| Formula | Space group | System | experiment | Theory | Result |
|---|---|---|---|---|---|
| hexagonal close-packed yttrium | - | - | - | r2SCAN | mean density of states in a window of roughly ±0.2 eV centred on E$_{F}$ 1.811 states/eV per atom; ⟨v$_{F}$⟩ 2.826 10⁵ m/s |
| hexagonal Hg2 La1 | P6/mmm | - | - | LAK | mean density of states in a window of roughly ±0.2 eV centred on E$_{F}$ 0.673 states/eV per atom; ⟨v$_{F}$⟩ 5.568 10⁵ m/s |
| TiC | Fm-3m | on the lattice of ZrC | - | PBEsol | mean density of states in a window of roughly ±0.2 eV centred on E$_{F}$ 0.183 states/eV per atom; ⟨v$_{F}$⟩ 5.209 10⁵ m/s |
| nickeline (nickel arsenide) | P6$_{3}$/mmc | - | - | WC+SOC | mean density of states in a window of roughly ±0.2 eV centred on E$_{F}$ 0.564 states/eV per atom |
| tetragonal ordered Hf$_{0.5}$Zr$_{0.5}$N | P4/nmm | - | - | WC | mean density of states in a window of roughly ±0.2 eV centred on E$_{F}$ 0.307 states/eV per atom |
| tetragonal Ag1 Au1 I2 | I4/mcm | in the unit cell of AgTlI$_{2}$ | - | PBEsol | mean density of states in a window of roughly ±0.2 eV centred on E$_{F}$ 0.733 states/eV per atom |
| Al (aluminum) | - | - | plasma energy = 12.5 eV (Drude fit to optical data), product of resistivity and mean free path = 7.6 10⁻¹⁶ Ω m² (single crystal, by Fuchs' model, residual resistivity against thickness) | r2SCAN | mean density of states in a window of roughly ±0.2 eV centred on E$_{F}$ 0.357 states/eV per atom; ⟨v$_{F}$⟩ 15.30 10⁵ m/s; directionally averaged bare plasma frequency 12.33 eV; orientation-averaged ρλ product 5.399 10⁻¹⁶ Ω m² |
| cubic ordered Mg$_{0.5}$Cd$_{0.5}$Ag | Fm$\bar{3}$m | in the unit cell of MgAg$_{2}$Zn | - | PBEsol | mean density of states in a window of roughly ±0.2 eV centred on E$_{F}$ 0.246 states/eV per atom; ⟨v$_{F}$⟩ 13.99 10⁵ m/s |
| Ti$_{2}$AlC MAX phase | - | (0001) in-plane biaxial strain of -1% | - | vdW-DF | mean density of states in a window of roughly ±0.2 eV centred on E$_{F}$ 0.351 states/eV per atom |
| rhombohedral Y$_{2}$C (diyttrium carbide) | R$\bar{3}$m | (0001) in-plane biaxial strain of +4.5% | - | PBEsol | mean density of states in a window of roughly ±0.2 eV centred on E$_{F}$ 1.089 states/eV per atom; ⟨v$_{F}$⟩ 1.881 10⁵ m/s; directionally averaged bare plasma frequency 2.117 eV; basal-plane Drude plasma energy ħω_p 2.384 eV; Drude ħω_p (c-axis component) 1.442 eV; orientation-averaged ρλ product 19.42 10⁻¹⁶ Ω m² |
| B2 MgLa | Pm-3m | +2% uniaxial strain along [001], other dimensions held | - | PBEsol | mean density of states in a window of roughly ±0.2 eV centred on E$_{F}$ 1.015 states/eV per atom; ⟨v$_{F}$⟩ 3.595 10⁵ m/s; directionally averaged bare plasma frequency 3.715 eV; basal-plane Drude plasma energy ħω_p 3.687 eV; Drude ħω_p (c-axis component) 3.769 eV; orientation-averaged ρλ product 14.70 10⁻¹⁶ Ω m² |
| rhombohedral C2 Ge1 W1 | R3m | in the unit cell of WSiC$_{2}$ | - | LAK | mean density of states in a window of roughly ±0.2 eV centred on E$_{F}$ 0.314 states/eV per atom; ⟨v$_{F}$⟩ 4.390 10⁵ m/s |